First-principles data

Task: estimate the WC result for CrGa (Fd-3m).
Answer: largest spin moment on one atom 1.746 μB

Q: What does DFT-r2SCAN give for monoclinic NaP3O8 (C2/m)?
A: The theoretical band gap is 5.45 eV.

Q: What does DFT-r2SCAN give for triclinic Cu2SnSiF12 (P-1)?
A: The energy of formation is -2.57 eV per atom.

Q: What does GAM give for tetragonal BaSrZrTaO6 (P4_2/mmc) (remark: doubtful: it includes the strain energy of another functional's geometry)?
A: The energy relative to the F-43m order is -1.947 meV/atom.

Task: estimate the r²SCAN+D3(BJ) result for orthorhombic tin monoxide (SnO) (Pmn2_1) (sheared by +5.4% between the [001] and [010] axes).
Answer: theoretical smallest direct gap 2.342 eV
As measured, unstrained SnO (P4/nmm) has a smallest direct gap of 2.27 eV.

Task: estimate the rVV10 result for C3H5NS2 (P-1).
Answer: hole mass (harmonic mean over directions) 1.260 m_e

Q: What does DFT-PBEsol give for trigonal bismuth(III) sulfide (Bi2S3) (P31c) (+1.6% biaxial (0001) strain at constant perpendicular cell length)?
A: The mean electron mass is 0.23 electron masses.
As measured, Bi2S3 (Pnma) has an electron mass of 0.76 m_e (polycrystal, 3.4e+19 carriers per cm³, 295 K).

Task: estimate the PET-OMAD-S (machine-learned potential) result for Mg2NiO4 (Imma).
Answer: volume 10.1 Å³ per atom

Task: estimate the SOGGA result for cubic VCu3 (Pm-3m).
Answer: density of states within about 0.2 eV of the Fermi level 0.685 states/eV per atom, mean Fermi velocity 3.340 10⁵ m/s, spin polarisation near the Fermi level -14.76 %, elastic constant C11 193.1 GPa, elastic constant C12 139.6 GPa and elastic constant C44 85.88 GPa

Task: estimate the DFT (LDA) result for orthorhombic Zr3NbCN3 (Amm2) (remark: doubtful: it includes the strain energy of another functional's geometry).
Answer: energy of formation -1.70 eV per atom

Task: estimate the B3LYP result for trigonal Cs2La2SSe3 (P3m1).
Answer: volume 37.0 Å³ per atom

Q: What does AM05 give for Ba2SnOS3 (Immm)?
A: The lowest optical phonon at the zone centre (negative if imaginary) is -97.75 cm⁻¹.

Task: estimate the PET-MAD-S 1.6 (machine-learned potential) result for monoclinic K2AcBiTe4 (P2/m).
Answer: lowest optical phonon at the zone centre (negative if imaginary) 24.85 cm⁻¹

Task: estimate the DFT-HSE06 result for Ta3MgN (Cmcm).
Answer: theoretical band gap 0.00 eV

Q: What does HSE06+D3(BJ) give for trigonal TaW3S3Se5 (P3m1)?
A: The density of states within about 0.4 eV of the Fermi level is 0.147 states/eV per atom.

Task: estimate the r²SCAN+D3(BJ) result for orthorhombic C2H6Cl5TaTe (Cmc2_1) (sheared by +1.8% between the [010] and [001] axes).
Answer: energy relative to the unstrained cell 0.101 meV/atom and shear stress 0.106 GPa